DFT (PBEsol) run on rhombohedral HfTiC in R3m, #160 finished: volume = 14.4 Å3/atom
PET-OMat-S (machine-learned potential) run on bcc gold finished: volume = 18.0 Å3/atom [measured: Au (Fm-3m): volume 16.88 Å³/atom (293 K, diffraction)]
SevenNet-l3i5 (machine-learned potential) run on tetragonal PtCo3Al4 in P4/mmm, #123 finished: volume = 12.3 Å3/atom
DFT (PBE) run on tetragonal Co2Cu in I4/mmm, #139 finished: volume = 11.3 Å3/atom
DFT (r2SCAN) run on Ba2TeSe in P4/mmm finished: volume = 40.5 Å3/atom
DFT (PBE) run on tetragonal K2AlInTe4 in I-42m, #121 finished: volume = 35.1 Å3/atom
SevenNet-l3i5 (machine-learned potential) run on FeCoSi4 in R-3m finished: volume = 12.9 Å3/atom
DFT (r2SCAN) run on orthorhombic Cu2BiSbS4 in Pmn2_1, #31 finished: volume = 21.4 Å3/atom
MACE-MPA-0 (machine-learned potential) run on rhombohedral Ag2In in R3m, #160 finished: volume = 20.2 Å3/atom
DFT (PBEsol) run on PtGa4 in Ccce finished: volume = 17.5 Å3/atom
MACE-MPA-0 (machine-learned potential) run on rhombohedral CdMg5O6 in R3, #146 finished: volume = 12.8 Å3/atom
DFT (PBE) run on cubic Pd3Au in Fm-3m, #225 finished: volume = 16.0 Å3/atom
LDA+U run on orthorhombic Cu2WS2Se2 in Fmm2, #42 finished: volume = 21.0 Å3/atom
PET-OMat-S (machine-learned potential) run on cubic ordered In0.5Ga0.5 in Pm-3m, #221 finished: volume = 23.6 Å3/atom
GFN1-xTB (tight binding) run on zincblende Si0.5Sn0.5 finished: volume = 27.4 Å3/atom
DFT (PBE) run on Si in Ia-3 finished: volume = 18.4 Å3/atom [measured: volume 18.26 Å³/atom (diffraction)]
DFT (PBE) run on orthorhombic Sc2GaN3 in Immm, #71 finished: volume = 11.0 Å3/atom
DFT (r2SCAN) run on ceria (CeO2) in Fm-3m finished: volume = 13.4 Å3/atom [measured: volume 13.18 Å³/atom (298 K, diffraction)]
DFT (PBE) run on orthorhombic TiTa in Cmmm, #65 finished: volume = 17.7 Å3/atom
DFT-LDA run on orthorhombic tetraindium triselenide in Pnnm, #58 finished: volume = 26.0 Å3/atom
DFT (PBEsol) run on tetragonal ordered Zn0.5Cd0.5O in P4/mmm, #123 finished: volume = 11.5 Å3/atom
DFT (r2SCAN) run on monoclinic Pb3Sn2S5 in C2/m, #12 finished: volume = 25.8 Å3/atom
PBE+D3(BJ) run on trigonal Hf6S6Te5Se in P31m, #157 finished: volume = 24.6 Å3/atom
PET-MAD-S 1.6 (machine-learned potential) run on zincblende boron antimonide finished: volume = 18.1 Å3/atom
PET-OMAD-S (machine-learned potential) run on monoclinic Hf2ZrIn3C6 in P2/m, #10 finished: volume = 13.0 Å3/atom
GFN1-xTB (tight binding) run on Sn3Si in P-4m2 finished: volume = 30.6 Å3/atom
PBE+D3(BJ) run on monoclinic SnPtS2Se2 in Pm, #6 finished: volume = 21.3 Å3/atom
DFT (PBE) run on gallium monophosphide finished: volume = 20.8 Å3/atom [measured: volume 20.24 Å³/atom (diffraction)]
DFT (r2SCAN) run on Hf2TiCN2 in Imm2 finished: volume = 11.3 Å3/atom
PET-MAD-S 1.6+D3(BJ) (machine-learned potential) run on TiCl4 in P2/c finished: volume = 24.8 Å3/atom [measured: TiCl4 (P21/c): volume 29.62 Å³/atom (150 K, diffraction)]
DFT (PBE) run on Sn2Si3C5 in P3m1 finished: volume = 12.8 Å3/atom
MACE-MPA-0 (machine-learned potential) run on orthorhombic Mg12Co5Ni in C222, #21 finished: volume = 17.2 Å3/atom